Al₂SbBi (No. 115), substitutional selenium on the bismuth site, dopant: Se, 25%
functional: DFT-LDA
lattice constant a: 4.349 Å
lattice constant c: 6.194 Å
mean distance from the doped site to its 4 nearest neighbours: 2.611 Å
change in volume per atom: -2.297 %

Ge₃Si₃N₈ (No. 174), substitutional oxygen on the nitrogen site (next to 3 Ge), dopant: O, 12.5%
functional: DFT (r2SCAN)
lattice constant a: 7.960 Å
lattice constant c: 2.994 Å
mean distance from the doped site to its 3 nearest neighbours: 1.933 Å
change in volume per atom: 3.626 %

bct Sn (No. 139)
functional: DFT (PBE)
lattice constant a: 3.555 Å
lattice constant c: 4.389 Å
density: 7.107 g/cm³
mean distance to the nearest neighbour: 3.337 Å
mean distance from Sn to its 12 nearest neighbours: 3.410 Å
experiment: a = 3.182, c = 5.831 Å (diffraction); Sn (phase not stated): density 7.3 g/cm³ (293 K, higher of two allotrope values)

SbVS₄ (No. 187)
functional: PBE+D3(BJ)
lattice constant a: 3.343 Å
lattice constant c: 11.93 Å